With r²SCAN, we obtain for Pt9LaSr2 (space group No. 166) a field gradient Vzz (Sr) of -0.14 ×10²¹ V/m², a field gradient's asymmetry (Sr) of 0.00, a quadrupole coupling size (Sr) of 1.02 MHz, a highest NQR line (Sr) of 0.169 MHz, a field gradient Vzz (La) of 16.1 ×10²¹ V/m² and a field gradient's asymmetry (La) of 0.00.
With r²SCAN, we obtain for CuPd4Fe3 (space group No. 139) a plasma frequency of 5.64 eV, a rms Fermi velocity of 5.25 ×10⁵ m/s, a resistivity times mean free path of 11.8 ×10⁻¹⁶ Ω m², a lowest plasma frequency of 5.51 eV, a highest plasma frequency of 5.89 eV and a resistivity times mean free path along best axis of 11.7 ×10⁻¹⁶ Ω m².
Calculations on Ba2Zn2SnAs4 (space group C2/m) with r²SCAN+rVV10 (remark: metallic, and in good metals electrons carry most of the heat) yield a bulk over shear modulus of 1.78, a longitudinal sound speed of 3.96 km/s, a transverse sound speed of 2.25 km/s, a mean sound speed of 2.50 km/s, a Debye temperature of 253 K and a minimum lattice thermal conductivity of 0.55 W/(m K).
With r²SCAN+rVV10, we obtain for HgAc2O2 (space group No. 139) an electrons per atom (filled shells, O 2p) of 4.6 and a band centre from the Fermi level (filled shells, O 2p) of -4.71 eV.
Calculations on Zn3Pr (space group No. 62) with r²SCAN yield an absorption of a small sphere in water (400 to 700 nm) of 13 μm²/μm³ and an absorption of a small sphere in water (700 to 1350 nm) of 5.1 μm²/μm³.
Calculations on Tl2CdPuSe4 (space group P2/m) with r²SCAN+rVV10 yield a volume of 27.7 Å³ per atom.
With r²SCAN, we obtain for SnScY (space group No. 129) an interband ε2 (3 eV) of 7.8 and an interband ε2 (5 eV) of 9.6.
With r²SCAN, we obtain for CaTiO3 (space group P21/c) a volume of 12.9 Å³ per atom. Experiment gives CaTiO3 (Pnma) a volume of 11.18 Å³/atom (298 K, diffraction).
With r²SCAN+rVV10, we obtain for Cs2K2HgBi2 (space group R-3m) a volume of 49.8 Å³ per atom.
Calculations on CdO (cadmium oxide) (space group No. 156) with r²SCAN yield a formation energy of -1.17 eV per atom. As measured, CdO (monteponite, Fm-3m) has a formation enthalpy of -258.2 kJ/mol.
With r²SCAN+rVV10, we obtain for Pb2Cs3Br4Cl3 (space group No. 44) a formation energy of -1.71 eV per atom.
With r²SCAN+U+rVV10, we obtain for FeCaTl2Cl6 (space group No. 14) a nearest neighbours (Fe–Cl) of 2.45 Å, a nearest neighbours (Ca–Cl) of 2.68 Å and a nearest neighbours (Tl–Cl) of 3.20 Å.